First-principles data

Calculations on CaSrTiZrO6 (F-43m) with DFT-PBE yield a V/N of 13 Å³ per atom.

Calculations on ordered Sr0.5Ca0.5ZrO3 (No. 121) with SevenNet-l3i5 (machine-learned potential) yield a V/N of 14 Å³ per atom.

With DFT (r2SCAN), we obtain for Cu3YBa2O8 (No. 123) (-1% biaxial strain in the (001) plane) a V/N of 12 Å³ per atom.

With DFT-PBE, we obtain for InSc2N3 (No. 71) (-2% uniaxial strain along [010]) a V/N of 12 Å³ per atom.

With DFT (r2SCAN), we obtain for Sc2YN3 (No. 63) (-1.5% uniaxial strain along [010]) a V/N of 15 Å³ per atom.

With DFT-PBEsol, we obtain for anti-ThCr2Si2-type BiEr2O2 (No. 139) a V/N of 20 Å³ per atom.

Calculations on Cr2TeO6 (P42/mnm) with DFT-PBE (remark: not the ground state) yield a V/N of 11 Å³ per atom. Measurements on Cr2TeO6 (P42/mnm) find a volume of 10.35 Å³/atom (diffraction).

Calculations on ordered Ge0.25Si0.75 (No. 115) with DFT-PBEsol yield a V/N of 21 Å³ per atom.

Calculations on AlFeLa2O6 (No. 148) with PET-OMat-S (machine-learned potential) yield a V/N of 12 Å³ per atom.

With MACE-MPA-0 (machine-learned potential), we obtain for hexagonal WO3 (P6/mmm) (-0.5% uniaxial strain along [11-20]) a V/N of 16 Å³ per atom. Experimentally, unstrained WO3 (P6/mmm) has a volume of 14.99 Å³/atom (diffraction).

Calculations on vanadium pentoxide (V2O5) (No. 2) (+3% biaxial strain in the (100) plane) with PET-MAD-S 1.6+D3(BJ) (machine-learned potential) yield a V/N of 13 Å³ per atom. Experimentally, unstrained V2O5 (Pmmn) has a volume of 12.65 Å³/atom (diffraction).

With DFT (r2SCAN), we obtain for MoW6 (No. 69) (+2% biaxial strain in the (010) plane) a V/N of 16 Å³ per atom.